DFT results

C1 Pb1 Sc3 (space group Pm-3m) by DFT-r2SCAN => volume 18.9 Å³/atom
Ga1 In1 (space group Pm-3m) by DFT-PBE => volume 23.3 Å³/atom
alpha-lithium aluminate by PBE+D3 => volume 8.1 Å³/atom [lab value: LiAlO2 (P41212): volume = 10.43 Å³/atom (345 K, diffraction)]
Sc4InN5 (space group I4/m), -0.8% biaxial strain in the (100) plane by PET-OMat-S+D3(BJ) (machine-learned potential) => volume 11.4 Å³/atom
Ge1 O6 Si2 (space group C2), +2% uniaxial strain along [001] by DFT-r2SCAN => volume 13.1 Å³/atom
C4 Si2 Ta1 W1 (space group P3m1) by DFT-PBE => volume 12.1 Å³/atom
Co1 Pt1 Si2 (space group P2_1), +2.25% biaxial strain in the (010) plane by DFT-PBE => volume 13.0 Å³/atom
ZrSi2 (space group I4/mmm) by DFT-r2SCAN => volume 16.4 Å³/atom [lab value: ZrSi2 (Cmcm): volume = 16.79 Å³/atom (diffraction)]
scandium tantalate (ScTaO4) (space group P-4m2) by DFT-PBE => volume 10.8 Å³/atom
CdSnN2 (space group R3m), at 3 GPa by DFT-PBEsol => volume 15.2 Å³/atom
LiCdPO4 (space group I-4), -1.6% biaxial strain in the (110) plane by MACE-MPA-0 (machine-learned potential) => volume 13.6 Å³/atom [lab value: unstrained LiCdPO4 (Pna21): volume = 11.54 Å³/atom (diffraction)]
Ba2 Cl2 O1 (space group Ibam) by DFT-r2SCAN => volume 29.1 Å³/atom
C3 Nb4 Ta2 (space group C2/m), C2/m order with 39% unlike pairs by MACE-MPA-0 (machine-learned potential) => volume 14.0 Å³/atom
O4 Si1 Sn1 (space group Cmmm) by DFT-PBE => volume 10.2 Å³/atom
SrZrO3 (space group Pnma), +0.75% biaxial strain in the (001) plane by DFT-PBEsol => volume 13.8 Å³/atom [lab value: unstrained SrZrO3 (Pnma): volume = 13.79 Å³/atom (diffraction)]
B1 cadmium selenide by DFT (LDA) => volume 21.5 Å³/atom [lab value: CdSe (P63mc): volume = 28.05 Å³/atom (diffraction)]
half-Heusler yttrium platinum antimonide by DFT-r2SCAN => volume 23.8 Å³/atom [lab value: volume = 23.05 Å³/atom (diffraction)]
Ba1 P2 Pd2 (space group P4/mmm) by DFT-PBEsol => volume 19.9 Å³/atom
rocksalt magnesium oxide by PBE+D3(BJ) => volume 9.3 Å³/atom [lab value: volume = 9.31 Å³/atom (296 K, diffraction)]
As1 B3 N2 (space group P6_3/mmc) by rVV10 => volume 12.6 Å³/atom
Cu1 In2 O4 (space group Fd-3m) by DFT-PBEsol => volume 12.7 Å³/atom [lab value: Cu1 In2 O4 (I4/mmm): volume = 13.51 Å³/atom (diffraction)]
lithium antimonide (Li3Sb) (space group Fm-3m), +2.4% biaxial strain in the (111) plane by DFT-PBE => volume 18.4 Å³/atom [lab value: unstrained Li3Sb (Fm-3m): volume = 17.75 Å³/atom (diffraction)]
S (space group P3221) by PET-OMat-S (machine-learned potential) => volume 34.5 Å³/atom [lab value: S (Fddd): volume = 25.52 Å³/atom (diffraction)]
Ge1 O8 Si2 Sn1 (space group C2), -2% biaxial strain in the (010) plane by MACE-MPA-0 (machine-learned potential) => volume 16.2 Å³/atom
Al1 As3 Ga1 In1 (space group Imm2) by DFT-PBEsol => volume 24.5 Å³/atom
Ge7 Si1 (space group P3m1) by DFT-PBE => volume 23.3 Å³/atom
Al1 Ga1 N2 (space group P3m1) by DFT-r2SCAN => volume 10.9 Å³/atom
Bi2O3 (space group Fd-3m) by rev-vdW-DF2 => volume 17.8 Å³/atom [lab value: Bi2O3 (P-421c): volume = 16.88 Å³/atom (diffraction)]
Al1 Ga1 P2 (space group P3m1) by PBE+D3 => volume 20.6 Å³/atom
Hf5 N8 Si1 (space group F-43m) by DFT-r2SCAN => volume 12.3 Å³/atom
HfZr2GeSe8 (space group Pmm2) by MACE-MPA-0 (machine-learned potential) => volume 30.3 Å³/atom
tantalum pentoxide (Ta2O5) (space group Pmmn) by optB88-vdW => volume 14.0 Å³/atom [lab value: Ta2O5 (Pmmm): volume = 12.73 Å³/atom (diffraction)]